DFT results

When La9Co2Bi9 (I4/mmm) is calculated with DFT-r2SCAN (remark: the magnetic order is undecided), the largest local moment is 1.74 Bohr magnetons, the magnetisation μ0M is 0.00 T, the Fermi-level spin polarization magnitude is 0.00 % and the ferromagnetic stabilization energy relative to the lowest competing magnetic order is -2 meV per magnetic atom. We ran DFT-r2SCAN on Hf3V7CrAl (P3m1) and found that its cell volume per atom is 16.2 Å³/atom. We ran r2SCAN+rVV10 on Cd33Br64 (R-3, rhombohedral) and found that its compression modulus is 47 GPa. We ran DFT-r2SCAN on Ge2MoN4 (P21/m, monoclinic) and found that its density is 5.44 g/cm³, its E_compound − E_competing phases is 228 meV/atom and its energy of cohesion is 4.72 eV atom⁻¹. We ran DFT-r2SCAN on SrLa5Ni2N6 (P4/mmm, tetragonal) and found that its shear modulus is 58 GPa and its E-modulus is 150 GPa. We ran r2SCAN+rVV10 on Bi2CuAlS5 (Immm, orthorhombic) and found that its E_form is -0.38 eV atom⁻¹. When Ni4Si3 (I-43d, cubic) is calculated with DFT-r2SCAN, the E_form is -0.30 eV atom⁻¹. When MgAlGeN3 (I-42d, tetragonal) is calculated with DFT-r2SCAN, the net magnetization is 0.00 μB per atom. We ran DFT-r2SCAN on Ba2Ru2ZnSb4 (P-1) and found that its net magnetization is 0.00 μB per atom. We ran DFT-HSE06 on scheelite-type ZrGeO4 and found that its computed min. direct gap is 5.93 eV. When Zn3HfO5 (P63/mmc, hexagonal) is calculated with DFT-r2SCAN, the cell volume per atom is 11.9 Å³/atom. We ran DFT-r2SCAN on SrN2 (Pa-3, cubic) and found that its cell volume per atom is 17.1 Å³/atom. We ran r2SCAN+rVV10 on AgAu5Se3 (C2/c, monoclinic) and found that its net magnetization is 0.00 μB per atom. When ZnGa2S4 (P-1, triclinic) is calculated with DFT-r2SCAN, the density is 3.74 g/cm³, the E_compound − E_competing phases is 101 meV/atom and the energy of cohesion is 3.50 eV atom⁻¹. Experimentally, ZnGa2S4 (phase not stated) has a density of 3.8 g/cm³ (defect chalcopyrite structure uncertain). We ran DFT-PBEsol on Cr3GeC (Cmcm) and found that its cell volume per atom is 10.9 Å³/atom. We ran r2SCAN+D4 on α-As2Se3 and found that its compression modulus is 19 GPa. In the lab, As2Se3 (amorphous) shows a bulk modulus of 14.37 GPa (298 K, adiabatic). When ScFe (Pmc21, orthorhombic) is calculated with DFT-r2SCAN, the computed E_gap is 0.00 eV. We ran DFT-r2SCAN on ZrAg3Si (Cmcm, orthorhombic) (without spin polarization) and found that its computed E_gap is 0.00 eV. When Sc2FeRh5B2 (P4/mbm, tetragonal) is calculated with DFT-r2SCAN, the cell volume per atom is 13.1 Å³/atom. As measured, it has a volume of 13.13 Å³/atom (diffraction). When Cu4FeAl3O8 (P-3m1, trigonal) is calculated with r2SCAN+U, the net magnetization is 0.00 μB per atom. We ran DFT-r2SCAN on Nb3Fe2CoB (Fd-3m, cubic) and found that its largest local moment is 2.87 Bohr magnetons, its magnetisation μ0M is 0.72 T, its Fermi-level spin polarization magnitude is 38 % and its ferromagnetic stabilization energy relative to the lowest competing magnetic order is 152 meV per magnetic atom. We ran DFT-r2SCAN on RbDy2AlO5 (P2) (remark: 4f levels left out) and found that its computed E_gap is 4.34 eV. We ran r2SCAN+rVV10 on Cu3P (P63cm) (no spin) and found that its cell volume per atom is 12.1 Å³/atom. In experiments on Cu3P (P63cm), the volume is 12.48 Å³/atom (diffraction). We ran DFT-r2SCAN on a (2-1-13)-oriented ScTiO3 surface (R-3, rhombohedral) and found that its surface formation energy is 1.48 J/m². We ran r2SCAN+U on MgNiZrO4 (Pmma, orthorhombic) and found that its net magnetization is 0.00 μB per atom. We ran DFT-r2SCAN on Ca2Au2O3 (Ibam, orthorhombic) and found that its net magnetization is 0.00 μB per atom. We ran DFT-r2SCAN on BaSnRuO5 (R-3m, rhombohedral) (remark: the magnetic order is undecided) and found that its largest local moment is 1.39 Bohr magnetons, its magnetisation μ0M is 0.00 T, its Fermi-level spin polarization magnitude is 0.00 % and its ferromagnetic stabilization energy relative to the lowest competing magnetic order is -8 meV per magnetic atom. We ran r2SCAN+rVV10 on Hf6O12(O2) (P-1, triclinic) and found that its cell volume per atom is 12.0 Å³/atom. When Zr4MnRuO (F-43m, cubic) (double counting: fixed, bands: pbesol, kelvin: 600) is calculated with PBEsol+DMFT at 600 K with a fixed double counting, the magnetic-ion contribution to the states at the poorer edge of the DMFT gap (0 if there is no gap or a wide band sets it) is 0.00 %. When half-Heusler TiPdSb is calculated with r2SCAN+rVV10 (remark: the magnetic order is undecided), the largest local moment is 0.86 Bohr magnetons, the magnetisation μ0M is 0.00 T, the Fermi-level spin polarization magnitude is 0.00 % and the ferromagnetic stabilization energy relative to the lowest competing magnetic order is -2 meV per magnetic atom. When CoRhZrTe6 (P21/m, monoclinic) is calculated with r2SCAN+rVV10 (remark: the magnetic order is undecided), the net magnetization is 0.05 μB per atom. When Rb2PdCr2Te2Se2 (Fmm2, orthorhombic) is calculated with r2SCAN+rVV10, the largest local moment is 3.37 Bohr magnetons, the magnetisation μ0M is 0.00 T and the ferromagnetic stabilization energy relative to the lowest competing magnetic order is -76 meV per magnetic atom.